PBEsol predicts that a neutral Pt vacancy defect in IrCo6Pt (Pmmm) (32-atom cell) has a mean outward relaxation of the nearest neighbours around the defect of -0.050 Å and a max. displacement of host atoms of 0.123 Å.
LDA gives the (11-20) surface of Hf4C3 (R-3m) (4.9 Å film) a density of states within about 0.2 eV of the Fermi energy of 0.637 states/eV per atom.
PBEsol predicts that K2MnGeF6 (R-3) (remark: without LO-TO splitting) has a highest Γ-point phonon frequency of 433 cm⁻¹.
HSE06 predicts that Fe2Co2Ni3Au5 (Cm) has a density of states within about 0.4 eV of the Fermi energy of 0.299 states/eV per atom, an electron spin polarization in an energy window around E_F of -25.97 % and a largest atomic spin magnetic moment of 3.389 μ_B.
rVV10 gives a neutral Se vacancy defect (site 3 of 3) in ordered HfSnS2.5Se1.5 (Pm) (24-atom cell, from the pure elements) a formation energy of 3.6 eV.
r2SCAN+rVV10 predicts that Ge substituting for Al in Ag7Al (P4/mmm) (1 in 4) (remark: doubtful) has a substitution energy of 0.7 eV.
HSE06+D3 predicts that Hf3S4Se2 (P31m) has a volume per atom of 24 Å³ per atom.
SevenNet-l3i5 (machine-learned potential) gives LaSeCl (100) (Pnma) (18.8 Å film) a γ_surf of 0.6 J/m^2.
rVV10 predicts that a neutral Se antisite on the Pt site (next to 6 Se) in ordered SnPtS0.5Se3.5 (P1) (36-atom cell, from the pure elements) has a formation energy of 1.7 eV.
r2SCAN predicts that a neutral Ca vacancy (next to 3 Ca, 1 La and 12 Ni) in Ca3LaNi8 (R3m) (36-atom cell) has a density of states within about 0.4 eV of the Fermi energy of 0.781 states/eV per atom.
r2SCAN gives Sb substituting for Sn in Ag6InSn (P-6m2) (1 in 6) an a of 5.997 Å, a unit-cell parameter c of 4.789 Å, an average bond length at the dopant site (12 nearest neighbors) of 3.011 Å and a volume change per atom of 0.293 %.
LDA predicts that MnFe2Pd3Ni3 (R32) has a density of states within about 0.4 eV of the Fermi energy of 0.886 states/eV per atom, an electron spin polarization in an energy window around E_F of -36.45 % and a largest atomic spin magnetic moment of 3.474 μ_B.
LDA predicts that a neutral Ga antisite on the As site in ordered GaP0.5As0.25Sb0.25 (Pm) (32-atom cell) (remark: doubtful) has a net spin magnetisation per cell of 0.006 μ_B.
PBEsol predicts that Mn incorporated on the Ir sublattice in CsCl-type IrAl (1 in 16) has a substitution energy of 0.8 eV.
HSE06+D3(BJ) gives a free-standing 2D crystal of Hf2VS4Te2 (C2/m) (1 layer) a net magnetization of 0.2 μB per atom.
HSE06 gives FeB4 (10-10) (P63/mmc) (7.4 Å film) a calculated VBM–CBM gap of 0.0 eV. In the lab, bulk FeB4 (Pnnm) shows a band gap of 0 eV (a metal, no gap).